formula & space group & system & functional & result & experiment \\
\hline
B2 AlIr & Pm$\bar{3}$m & - & PBEsol & resistivity at 300 K 3.4 μΩ cm & - \\
rock salt NaCl & Fm$\bar{3}$m & (001) biaxial strain, ε = +1.5% & r²SCAN & volume 22.5 Å³ per atom & unstrained NaCl (Fm-3m): volume = 22.43 Å³/atom (diffraction) \\
β′-AgMg & - & - & PBEsol & density of states within about 0.2 eV of the Fermi level 0.274 states/eV per atom; mean Fermi velocity 13.28 10⁵ m/s; shear modulus (Hill average) 30.48 GPa; Young's modulus (Hill average) 80.40 GPa; elastic constant C11 89.57 GPa; elastic constant C12 66.18 GPa & C11 = 83.8 GPa (single crystal, 300 K, ultrasonic pulse-echo), C12 = 56.4 GPa (at 300 K, by ultrasonic pulse-echo, on a single crystal) \\
NbV$_2$HfN$_4$ & P$\bar{6}$m2 & - & vdW-DF-cx & energy of formation -1.39 eV per atom & - \\